First-principles data

DFT (PBE) run on SrHfO3 (Imma, orthorhombic), (001) biaxial strain, ε = +3% finished: strain energy = 20.78 meV/atom, average in-plane stress (σxx + σyy)/2 (tensile > 0) = 7.721 GPa
MACE-MPA-0 (machine-learned potential) run on GePdO2 (P4/mmm, tetragonal) finished: lowest optical-branch frequency at the BZ center (negative for an imaginary mode) = -364.3 1/cm
DFT (LDA) run on TiPt2Se6 (P-3m1, trigonal), -1.2% strain applied along the [1-100] axis finished: density of states N(E) averaged over approximately EF ± 0.2 eV = 0.260 states/eV per atom
DFT (PBE) run on Co2ZrSi6 (I4/mmm, tetragonal) finished: atomic volume = 15 Å³/atom
GFN1-xTB (tight binding) run on Ge2SiC (P-4m2, tetragonal), (100) biaxial strain, ε = +1% finished: atomic volume = 18 Å³/atom
PET-OMAD-S (machine-learned potential) run on Ba2LaNbO6 (C2/m, monoclinic), (001) plane strained biaxially by -3%, remaining dimensions unchanged finished: strain energy = 23.05 meV/atom, average in-plane stress (σxx + σyy)/2 (tensile > 0) = -8.157 GPa
DFT (PBEsol) run on PdFe (Pm-3m, cubic), in the unit cell of CoFe finished: net magnetization = 1.6 Bohr magnetons per atom [measured: unstrained PdFe (disordered fcc, Fm-3m): saturation moment per atom = 1.5 μB (298 K, atomically disordered)]
hybrid DFT (HSE06) run on ordered ZnS0.5Se0.5 (P3m1, trigonal) finished: calculated bandgap energy = 2.5 eV
DFT (LDA) run on IrRu3Si4 (Pm), on the lattice of IrNi3Si4 finished: density of states N(E) averaged over approximately EF ± 0.2 eV = 0.612 states/eV per atom
DFT (LDA) run on NiAs-type NiS, +1.5% strain applied along the [1-100] axis finished: calculated bandgap energy = 0.0 eV [measured: unstrained NiS (hexagonal NiAs-type, low-temperature phase, P63/mmc): band gap = 0.15 eV (single crystal, optical reflectivity)]
DFT (PBEsol) run on ordered W0.75Mo0.25O3 (P4/mmm, tetragonal), (001) biaxial strain, ε = +1% finished: atomic volume = 14 Å³/atom
DFT (PBEsol) run on ordered CdS0.5Se0.5 (P3m1, trigonal), (11-20) plane strained biaxially by +3%, remaining dimensions unchanged finished: lowest optical-branch frequency at the BZ center (negative for an imaginary mode) = 41.28 1/cm
RPBE run on TiCo (Pm-3m) finished: atomic volume = 14 Å³/atom
DFT (PBE) run on SnZrGe2Si2N8 (Pm, monoclinic), (010) biaxial strain, ε = +1.5% finished: calculated min. direct gap = 1.634 eV
DFT (PBEsol) run on Co2Ni6Si3Ge (P3m1, trigonal), at a pressure of 15 GPa finished: volume change = -5.662 %
DFT (r2SCAN) run on TaNbO5 (Pmc21), -0.75% biaxial strain in the (001) plane finished: calculated bandgap energy = 3.2 eV
PBE+D3 run on ordered Sn0.25Si0.75O2 (Immm, orthorhombic) (remark: doubtful: it includes the strain energy of another functional's geometry) finished: formation energy = -2.3 eV per atom
DFT (PBE) run on MnRuPtGa (F-43m, cubic) finished: net magnetization = 1.0 Bohr magnetons per atom
DFT (PBEsol) run on NaCuSe (P4/nmm), +1.2% uniaxial strain along [110] finished: lattice parameter a = 4.033 Å, unit-cell parameter c = 6.783 Å, crystal density = 4.984 g cm⁻³, mean NN distance = 2.652 Å, minimum first-shell distance around Se = 2.510 Å, largest Se–ligand distance in the first coordination shell = 2.510 Å [measured: unstrained NaCuSe (P4/nmm): a = 4.1, c = 6.82 Å (diffraction)]
rev-vdW-DF2 run on orthorhombic GeSe, (100) biaxial strain, ε = -3% finished: atomic volume = 22 Å³/atom [measured: unstrained GeSe (Pnma): volume = 22.57 Å³/atom (diffraction)]
SevenNet-0 (machine-learned potential) run on Hf3GeO8 (Pmmm, orthorhombic) finished: formation energy = -3.0 eV per atom
DFT (r2SCAN) run on HfCo3P2 (P6/mmm, hexagonal) finished: density of states N(E) averaged over approximately EF ± 0.2 eV = 0.653 states/eV per atom, electron spin polarization in an energy window around EF = 50.98 %, highest spin moment of any atom = 0.434 μ_B
DFT (PBE) run on NaCl finished: GH = 14.27 GPa, VRH Young's modulus = 35.65 GPa, C11 = 47.26 GPa, C12 = 11.87 GPa, C44 = 12.36 GPa [measured: shear modulus = 14.6 GPa, Young's modulus = 40 GPa (polycrystal, hot forged), C11 = 49.6 GPa (single crystal, 298 K), C12 = 12.4 GPa (rock-salt, single crystal, 298 K), C44 = 12.66 GPa (single crystal)]
DFT (PBE) run on β-quartz SiO2 finished: atomic volume = 14 Å³/atom [measured: volume = 13.23 Å³/atom (diffraction)]
DFT (PBE) run on LiAg7 (Fm-3m, cubic) finished: formation energy = -0.1 eV per atom
SevenNet-0 (machine-learned potential) run on TaWMo2P4 (Cm) finished: GH = 62.25 GPa, VRH Young's modulus = 170.4 GPa, Voigt-Reuss-Hill Poisson ratio ν_VRH = 0.369, longitudinal wave velocity of the polycrystalline aggregate = 5.618 km/s, vt (polycrystal) = 2.562 km/s, ΘD (elastic) = 349.4 K
PET-OMat-S (machine-learned potential) run on RbGaO2 (Fd-3m), +1% biaxial strain in the (001) plane finished: atomic volume = 19 Å³/atom
DFT (PBE) run on YReRu2Si2 (Cmmm, orthorhombic), -1% strain applied along the [100] axis (remark: doubtful) finished: density of states N(E) averaged over approximately EF ± 0.2 eV = 0.838 states/eV per atom
PET-OMat-S (machine-learned potential) run on GaSe, two-dimensional crystal finished: average in-plane Young's modulus of the sheet = 63.53 N/m
DFT (PBE) run on Li3Te4TaO12 (P1), -0.75% biaxial strain in the (001) plane finished: conduction-band effective mass = 1.45 m_0
PET-MAD-S 1.6 (machine-learned potential) run on Hf2N (P42/mnm, tetragonal), (001) plane strained biaxially by +2.25%, remaining dimensions unchanged finished: strain energy = 20.54 meV/atom, average in-plane stress (σxx + σyy)/2 (tensile > 0) = 9.008 GPa
WC run on PtCu3 (Pmmm) finished: atomic volume = 13 Å³/atom